First-principles data

Q: What does DFT (r2SCAN) give for YLuAl2O6 (P-3m1) (+2% biaxial strain in the (10-10) plane, other dimensions held)?
A: The calculated minimum vertical band gap is 4.388 eV.

Task: estimate the DFT-PBEsol result for monoclinic ordered W$_{0.25}$Mo$_{0.75}$S$_{0.75}$Te$_{1.25}$ (Pm, #6) (biaxially strained by +1.6% in the (001) plane).
Answer: calculated minimum vertical band gap 0.759 eV

Q: What does PW91 give for orthorhombic SnS (Pnma, #62)?
A: The calculated minimum vertical band gap is 0.856 eV.
Measurements on it find a smallest direct gap of 1.3 eV (alpha-SnS, orthorhombic Pnma, single crystal, 300 K, spectroscopic ellipsometry).

Task: estimate the DFT (LDA) result for orthorhombic La$_3$NbO$_7$ (Cmcm, #63) (uniaxially strained by +2.4% along [100]).
Answer: calculated minimum vertical band gap 3.002 eV